SnGeO2S2 in Cmmm, at 4 GPa by r²SCAN+rVV10 (remark: doubtful) => density of states within about 0.2 eV of the Fermi energy 0.066 states/eV per atom
Co3Pt2Pd3 in No. 99, on the lattice of Co3Pt2Ni3 by DFT (PBEsol) => density of states within about 0.2 eV of the Fermi energy 1.014 states/eV per atom, spin polarization near E_F -23.39 %, maximum local spin moment 1.709 μ_B
Ca4Fe6O13 in No. 42 by PBE+U => formation energy from the elements -2.23 eV atom⁻¹
CsKHfF6 in No. 156 by WC (remark: doubtful) => m_h* (harmonic average over directions) 8.961 m_0
SnSe, atomically thin sheet by DFT (r2SCAN) => E_vac − E_CBM 3.24 eV
Ga2AlAs3 in No. 156, -2.4% biaxial strain in the (10-10) plane by PET-OMAD-S (machine-learned potential) => minimum optical phonon frequency ω_min at the Γ point (imaginary modes negative) 48.10 1/cm
LiInB2C2 in P-3m1 by DFT (PBE) (remark: doubtful: it includes the strain energy of another functional's geometry) => formation energy from the elements 0.03 eV atom⁻¹
PbSbAsO6 in P312 by DFT (PBE) => minimum optical phonon frequency ω_min at the Γ point (imaginary modes negative) 74.65 1/cm, average ε_∞ 4.524, directionally averaged long-wavelength refractive index 2.127, extraordinary minus ordinary refractive index -0.039
L12 VPd3 by AM05 (remark: not the ground state) => density of states within about 0.2 eV of the Fermi energy 1.216 states/eV per atom, mean Fermi velocity ⟨v_F⟩ 2.200 10⁵ m/s, spin polarization near E_F 88.68 %, maximum local spin moment 1.458 μ_B
Ga3AlO6 in No. 146, -1% biaxial strain in the (0001) plane by DFT (PBE) => ε_⊥ (normal to the (0001) plane) 0.672 %
V6AlSiC4 in No. 187 by DFT (PBEsol) (remark: doubtful: it includes the strain energy of another functional's geometry) => formation energy from the elements -0.60 eV atom⁻¹
Na3OCl in Pm-3m, -2% biaxial strain in the (111) plane by DFT-LDA => cell volume per atom 16.5 Å³ per atom [experiment: unstrained Na3OCl (Pm-3m): volume = 18.18 Å³/atom (diffraction)]
V2CN in No. 123, -2.4% biaxial strain in the (110) plane by DFT-LDA => minimum optical phonon frequency ω_min at the Γ point (imaginary modes negative) 167.4 1/cm
SnGe4Si in P3m1 by DFT (r2SCAN) (remark: doubtful) => Voigt–Reuss–Hill shear modulus 46.79 GPa, E_Hill 113.7 GPa, elastic constant C11 132.4 GPa, elastic constant C12 35.55 GPa, elastic constant C13 28.77 GPa, elastic constant C33 148.6 GPa
Ga5Al3As4Sb4 in Cm, -1% uniaxial strain along [100] by DFT-LDA => computed band gap 0.00 eV
CuNi3Zn4 in No. 139, +1.6% biaxial strain in the (001) plane, other dimensions held by DFT (PBEsol) => computed band gap 0.00 eV
MgSiP2 in Pna21 by PBE+D3 (remark: doubtful: it includes the strain energy of another functional's geometry) => formation energy from the elements -0.49 eV atom⁻¹
Cd4SnSiO8 in I-4, -0.75% uniaxial strain along [001] by PET-MAD-S 1.6 (machine-learned potential) => cell volume per atom 14.7 Å³ per atom
IrSi in No. 198, on the lattice of NiSi by r²SCAN+rVV10 (remark: doubtful) => density of states within about 0.2 eV of the Fermi energy 0.058 states/eV per atom
MnFe2Ni2 in P4/mmm by DFT (PBE) (remark: doubtful) => formation energy from the elements -0.01 eV atom⁻¹
Ni2Sb2S3Se3 in No. 146 by r²SCAN+rVV10 => density of states within about 0.2 eV of the Fermi energy 0.533 states/eV per atom
Sc3Ga2N5 in C2/m by PET-OMAD-S+D3(BJ) (machine-learned potential) => formation energy from the elements -1.42 eV atom⁻¹
Ta2O5 in No. 65, +2.25% biaxial strain in the (001) plane by GW (G0W0@PBE) => computed band gap 3.26 eV [experiment: unstrained Ta2O5 (phase not stated): band gap = 3.9 eV]
GeC in No. 166 by PBE0@PBE => computed direct band gap 3.421 eV